Relaxed structures from a DFT study of Re on Hf's site in HfO2 (P21/c)

They can include metastable forms and reference structures, such as a clean host or a free molecule. Learned potentials proposed many of the starting structures, and made any amorphous part.

A periodic cell (Hf23O48Re, charge -5), relaxed in HSE06 with forces of up to 0.22 eV/Å left:
72
Lattice="5.9776 -5.1817 -5.2301 5.9776 5.1817 -5.2301 3.3847 0 10.4407" pbc="T T T"
O 8.455 0.798 -7.046
Hf 10.284 -0.205 -6.792
Hf 7.317 -2.874 -6.363
Hf 7.328 2.382 -6.336
O 9.05 -1.745 -6.095
O 10.912 1.291 -5.356
O 6.277 -1.257 -5.163
O 11.355 -1.244 -5.164
O 6.192 3.848 -5.248
O 8.047 -3.449 -4.49
O 8.051 1.75 -4.42
Hf 9.748 -2.381 -4.197
Hf 6.891 0.2 -3.738
Hf 12.122 0.299 -3.741
O 8.6 -0.86 -3.46
Re 6.979 -4.751 -3.184
O 5.022 -3.836 -2.775
O 5.336 1.333 -2.771
O 10.363 1.314 -2.763
O 5.816 -1.332 -2.571
O 10.896 -1.346 -2.565
O 5.835 3.823 -2.549
O 2.534 0.832 -1.871
O 7.608 0.816 -1.806
Hf 4.259 -0.257 -1.569
O 12.589 0.562 -1.629
Hf 9.377 -0.247 -1.543
Hf 6.509 -3.038 -1.358
Hf 6.461 2.375 -1.108
O 3.081 -1.76 -0.86
O 8.168 -1.829 -0.879
O 8.196 3.408 -0.855
O 9.985 1.237 -0.173
O 4.883 1.282 -0.179
O 7.635 -4.221 -0.017
O 10.483 -1.269 0.054
O 5.315 -1.174 0.09
O 12.287 1.727 0.73
O 7.169 1.763 0.778
Hf 8.636 -2.558 1.039
Hf 8.973 2.801 1.02
Hf 3.827 -2.302 1.096
Hf 11.15 0.19 1.443
Hf 5.997 0.207 1.501
O 7.846 -0.7 1.65
O 12.857 -0.901 1.746
O 2.653 -0.786 1.726
O 7.761 4.252 1.826
O 6.824 -2.973 1.879
O 9.568 -3.956 2.379
O 9.597 1.331 2.441
O 4.449 1.364 2.445
O 10.02 -1.408 2.677
O 4.895 -1.275 2.709
O 10.096 3.815 2.668
O 6.778 0.859 3.369
Hf 8.516 -0.226 3.603
Hf 3.019 -0.034 3.631
Hf 8.499 4.919 3.707
Hf 5.663 -2.811 3.954
Hf 5.573 2.364 4.099
O 7.319 -1.681 4.344
O 7.317 3.367 4.38
O 9.008 -3.811 4.867
O 9.156 1.205 5.055
O 4.12 1.256 5.053
O 4.565 -1.339 5.356
O 6.39 1.684 5.986
Hf 8.105 -2.431 6.22
Hf 8.101 2.829 6.241
Hf 5.18 0.174 6.643
O 6.917 -0.893 6.975

A periodic cell (Hf23O48Re, charge -4, net moment 1 μB), relaxed in DD-RSH-CAM with forces of up to 0.18 eV/Å left:
72
Lattice="5.9776 -5.1817 -5.2301 5.9776 5.1817 -5.2301 3.3847 0 10.4407" pbc="T T T"
O 8.486 0.834 -7.076
Hf 10.243 -0.21 -6.791
Hf 7.299 -2.864 -6.354
Hf 7.327 2.39 -6.335
O 9.024 -1.725 -6.063
O 10.94 1.297 -5.403
O 6.242 -1.253 -5.154
O 11.332 -1.24 -5.168
O 6.188 3.845 -5.247
O 8.037 -3.46 -4.464
O 8.072 1.724 -4.442
Hf 9.757 -2.377 -4.185
Hf 12.139 0.289 -3.751
Hf 6.889 0.197 -3.735
O 8.584 -0.881 -3.44
Re 7.019 -4.806 -3.238
O 5.14 -3.869 -2.838
O 5.346 1.333 -2.77
O 10.378 1.297 -2.787
O 5.8 -1.361 -2.567
O 10.887 -1.352 -2.565
O 5.824 3.845 -2.542
O 2.533 0.853 -1.866
O 7.612 0.826 -1.819
O 12.601 0.573 -1.651
Hf 4.254 -0.251 -1.563
Hf 9.369 -0.245 -1.548
Hf 6.548 -3.071 -1.374
Hf 6.456 2.374 -1.109
O 8.154 -1.83 -0.874
O 3.069 -1.738 -0.832
O 8.177 3.424 -0.845
O 4.88 1.293 -0.175
O 9.994 1.25 -0.189
O 7.655 -4.235 -0.038
O 10.465 -1.263 0.053
O 5.286 -1.158 0.109
O 12.277 1.732 0.718
O 7.171 1.758 0.763
Hf 8.63 -2.552 1.039
Hf 8.964 2.797 1.026
Hf 3.84 -2.331 1.084
Hf 11.14 0.186 1.437
Hf 6.01 0.212 1.499
O 7.841 -0.706 1.663
O 6.815 -2.977 1.841
O 12.846 -0.909 1.767
O 2.638 -0.839 1.806
O 7.761 4.246 1.835
O 9.57 -3.942 2.384
O 9.606 1.327 2.436
O 4.449 1.35 2.451
O 10.017 -1.395 2.688
O 4.878 -1.282 2.722
O 10.087 3.818 2.668
O 6.781 0.875 3.358
Hf 8.511 -0.216 3.606
Hf 3.131 -0.084 3.687
Hf 8.501 4.925 3.708
Hf 5.667 -2.828 3.942
Hf 5.586 2.379 4.102
O 7.3 -1.673 4.345
O 7.311 3.392 4.401
O 9.013 -3.801 4.879
O 9.169 1.215 5.052
O 4.141 1.266 5.054
O 4.508 -1.292 5.339
O 6.398 1.682 5.98
Hf 8.057 -2.41 6.208
Hf 8.097 2.826 6.241
Hf 5.176 0.193 6.659
O 6.892 -0.896 6.996

A periodic cell (Hf23O48Re, charge -5), relaxed in DD-RSH-CAM with forces of up to 0.17 eV/Å left:
72
Lattice="5.9776 -5.1817 -5.2301 5.9776 5.1817 -5.2301 3.3847 0 10.4407" pbc="T T T"
O 8.465 0.81 -7.063
Hf 10.281 -0.202 -6.794
Hf 7.319 -2.871 -6.359
Hf 7.33 2.381 -6.337
O 9.042 -1.731 -6.082
O 10.928 1.294 -5.363
O 6.177 3.834 -5.255
O 6.264 -1.26 -5.156
O 11.347 -1.244 -5.161
O 8.055 -3.451 -4.5
O 8.059 1.738 -4.435
Hf 9.747 -2.38 -4.198
Hf 6.892 0.197 -3.738
Hf 12.129 0.3 -3.744
O 8.593 -0.87 -3.446
Re 6.986 -4.755 -3.183
O 5.036 -3.832 -2.773
O 5.345 1.328 -2.777
O 10.374 1.311 -2.768
O 5.808 -1.331 -2.566
O 10.883 -1.346 -2.558
O 5.818 3.82 -2.541
O 2.538 0.842 -1.882
O 7.616 0.829 -1.821
Hf 4.256 -0.255 -1.569
O 12.594 0.566 -1.643
Hf 9.376 -0.245 -1.544
Hf 6.517 -3.037 -1.36
Hf 6.461 2.377 -1.109
O 8.161 -1.817 -0.864
O 3.073 -1.75 -0.849
O 8.19 3.416 -0.842
O 9.995 1.239 -0.178
O 4.891 1.288 -0.184
O 7.642 -4.213 -0.02
O 10.474 -1.269 0.058
O 5.296 -1.164 0.098
O 12.294 1.717 0.717
O 7.176 1.753 0.766
Hf 8.633 -2.56 1.042
Hf 8.97 2.797 1.021
Hf 3.827 -2.304 1.096
Hf 11.151 0.188 1.441
Hf 6 0.206 1.502
O 2.657 -0.799 1.745
O 7.839 -0.708 1.665
O 12.852 -0.908 1.756
O 7.76 4.249 1.83
O 6.828 -2.978 1.871
O 9.577 -3.956 2.375
O 9.604 1.327 2.436
O 4.46 1.362 2.441
O 10.013 -1.404 2.685
O 4.896 -1.279 2.711
O 10.086 3.814 2.671
O 6.783 0.87 3.359
Hf 8.512 -0.225 3.604
Hf 3.02 -0.036 3.636
Hf 8.495 4.919 3.705
Hf 5.668 -2.813 3.95
Hf 5.574 2.367 4.098
O 7.313 -1.675 4.352
O 7.303 3.38 4.394
O 9.011 -3.806 4.859
O 4.128 1.254 5.049
O 9.166 1.205 5.05
O 4.554 -1.34 5.361
O 6.394 1.673 5.974
Hf 8.099 -2.434 6.219
Hf 8.096 2.824 6.24
Hf 5.18 0.172 6.645
O 6.908 -0.903 6.988
